First-principles data

According to DFT (PBE), a two-dimensional structure of magnesium tin sulfide MgSnS₂ (remark: doubtful) has an ionization potential of 6.2 eV.

According to DFT (PBE), Ruddlesden-Popper Sr₂SnO₄ (No. 139) (biaxially strained by +1.5% in the (001) plane, cell otherwise fixed) has an energy relative to the unstrained cell of 4.714 meV/atom and a mean in-plane stress, positive in tension of 3.343 GPa.

According to MACE-MPA-0 (machine-learned potential), monoclinic cobalt platinum silicide Co₃Pt₂Si₁₀ (No. 12) has a formation energy of -0.5 eV per atom.

At the DFT (PBE) level, hexagonal niobium nitride Nb₅N₆ (No. 193) shows a formation energy of -1.1 eV per atom.

According to GLLB-SC, tetragonal calcium lead titanium oxide CaPbTi₂O₆ (No. 99) (at 10 GPa) (remark: doubtful) has a mean electron effective mass of 0.82 electron masses.

At the PBEsol+SOC level, tetragonal CsMgBi intermetallic (No. 129) shows a lowest optical phonon at the zone centre (negative if imaginary) of 43.87 cm⁻¹.

At the DFT (PBEsol) level, monoclinic ordered Ga₀.₅Al₀.₅P₀.₃₇₅As₀.₆₂₅ (No. 6) (+1.6% strain along the [010] axis, no transverse cell relaxation) shows a mean electron effective mass of 0.14 electron masses.

At the DFT (PBE) level, DyZrV2Ga2 (Amm2) shows a lattice constant a of 8.869 Å, a lattice constant b of 5.376 Å and a lattice constant c of 9.131 Å.

According to optB88-vdW, CoPd2NiGe4 (Pm) (+1.5% uniaxial strain along [001]) has a density of states within about 0.2 eV of the Fermi level of 0.315 states/eV per atom.

According to DFT (PBE), hexagonal WSiC₂ (No. 186) ((0001) biaxial strain, ε = +3%) has a lattice constant a of 3.199 Å, a lattice constant c of 11.09 Å, a density of 7.972 g/cm³, a mean distance to the nearest neighbour of 1.970 Å, a shortest distance from W to its first shell of neighbours of 2.059 Å and a longest distance from W to its first shell of neighbours of 2.119 Å.

According to DFT (PBE), Pb2ZrSnO6 (R3m) has an energy relative to the P4/mmm structure of -45.97 meV/atom.

At the WC level, rhombohedral vanadium tungsten molybdenum carbide V₂WMo₂C₅ (No. 166) shows a density of states within about 0.2 eV of the Fermi level of 0.483 states/eV per atom.

At the r2SCAN+rVV10 level, a two-dimensional structure of Hf₂ZrS₂Se₄ (+2.25% in-plane uniaxial strain perpendicular to the shortest lattice vector) (remark: doubtful) shows a mean electron effective mass of 0.44 electron masses.

Experiment gives unstrained ScN (Fm-3m) a volume of 10.94 Å³/atom (diffraction). At the PET-OMat-S (machine-learned potential) level, hexagonal scandium nitride ScN (No. 194) ((0001) biaxial strain, ε = +1.5%) shows a volume of 14 Å³ per atom.

At the DFT (PBEsol) level, trigonal indium gold chloride In₂AuCl₃ (No. 164) shows a formation energy of -0.4 eV per atom.

Experimentally, SnO2 (P42/mnm) has a band gap of 3.8 eV (rutile, powder, UV-vis-NIR diffuse reflectance). According to HSE06 hybrid DFT, rutile SnO₂ has a theoretical band gap of 2.8 eV.

According to r2SCAN meta-GGA, FeCoPd2B4 (Pm) (remark: doubtful: it includes the strain energy of another functional's geometry) has a formation energy of -0.1 eV per atom.

According to optB86b-vdW, tetragonal ScBi₂S₄I (No. 123) has a density of states within about 0.2 eV of the Fermi level of 0.136 states/eV per atom.

At the DFT-LDA level, trigonal ordered Si₀.₁₂₅Ge₀.₈₇₅ (No. 156) shows a formation energy of 0.0 eV per atom.

According to DFT (PBE), a sheet of SnPtSe4 has a lowest optical phonon at the zone centre (negative if imaginary) of 77.89 cm⁻¹.

According to HSE06@PBE, trigonal ordered Mg₀.₂₅Hg₀.₃₇₅Zn₀.₃₇₅S (No. 156) (biaxially strained by +2% in the (0001) plane, cell otherwise fixed) has a theoretical band gap of 1.3 eV.

At the DFT (PBEsol) level, monoclinic Sc₄HfGeSi₂O₁₄ (No. 8) shows a theoretical smallest direct gap of 4.501 eV.

At the HSE06 hybrid DFT level, rhombohedral ordered Mg₀.₅Cd₀.₅Te (No. 160) shows a theoretical smallest direct gap of 2.184 eV.

Experimentally, AuCu3 (Pm-3m) has a formation enthalpy of -28.45 kJ/mol, or -0.07372 eV/atom (quoted from Orr). According to DFT (PBEsol), L12 AuCu₃ has a formation energy of 0.0 eV per atom.